InBPAs in R3m by LDA -> lowest optical phonon at the zone centre (negative if imaginary) 69.74 cm⁻¹
MoWSe2Te2 in P3m1 by rev-vdW-DF2 -> formation energy -0.36 eV per atom
GeSn3O8 in P2/m by PBEsol -> density 6.734 g/cm³, mean distance to the nearest neighbour 1.991 Å, lattice constant a 4.671 Å, lattice constant b 3.135 Å, lattice constant c 9.376 Å, β of the conventional cell 90.57 °
Ni4Pt4GeSi7 in Pm by AM05 (remark: doubtful: it includes the strain energy of another functional's geometry) -> formation energy -0.63 eV per atom
NbSSe, two-dimensional (2D) nanosheet, uniaxially strained in-plane by -1.5%, normal to a shortest lattice vector by RPBE+SOC -> density of states within about 0.2 eV of the Fermi level 0.912 states/eV per atom
Ca2AsVO6 in I4/m by PBEsol (remark: doubtful: the run may have ended in a false, metastable or unconverged electronic or spin state) -> computed band gap 0.00 eV
8H-SiC in P63mc, +0.75% uniaxial strain along [11-20] by HSE06 -> computed smallest direct gap 3.848 eV [lab value: unstrained SiC (3C, F-43m): smallest direct gap = 6.0 eV (298 K)]
Sr2NbSnO6 in I4/m by PBEsol -> formation energy -2.60 eV per atom
Rh3LaB2 in P6/mmm by r2SCAN -> density of states within about 0.2 eV of the Fermi level 0.498 states/eV per atom
WTaHfN3 in Imm2 by PBEsol -> formation energy -1.03 eV per atom
PtVSSe3 in P3m1 by LDA -> density of states within about 0.2 eV of the Fermi level 0.439 states/eV per atom, spin polarisation near the Fermi level 45.65 %, largest spin moment on one atom 1.040 μB
wurtzite ZnSe in P63mc, +3% biaxial strain in the (0001) plane by PBEsol+D3 -> computed band gap 1.28 eV [lab value: unstrained ZnSe (wurtzite, P63mc): band gap = 2.83 eV]
Hf2VCN2 in I4mm by PBEsol (remark: not the ground state) -> density of states within about 0.2 eV of the Fermi level 0.538 states/eV per atom, spin polarisation near the Fermi level 19.08 %, largest spin moment on one atom 0.421 μB, Drude plasma energy (mean over directions) 5.007 eV, Drude plasma energy (in the basal plane) 5.733 eV, Drude plasma energy (along c) 3.080 eV
scandium oxide in R-3c, at a pressure of 4 GPa by PBEsol -> lowest optical phonon at the zone centre (negative if imaginary) 212.4 cm⁻¹, mean electronic relative permittivity 4.830, long-wavelength refractive index (mean over directions) 2.198, birefringence (extraordinary less ordinary index) -0.088 [lab value: Sc2O3 (Ia-3) at ambient pressure: electronic permittivity = 4 (from n squared), refractive index = 1.96 (polycrystal, at 1060 nm)]
ZnNi2Ge in Fm-3m, at a pressure of 1.5 GPa by PET-OMat-S (machine-learned potential) -> lowest optical phonon at the zone centre (negative if imaginary) 145.6 cm⁻¹
Ga3Sb2As in P3m1, ε_biax = +1.5% in the (0001) plane by PBEsol -> strain normal to the (0001) plane -0.779 %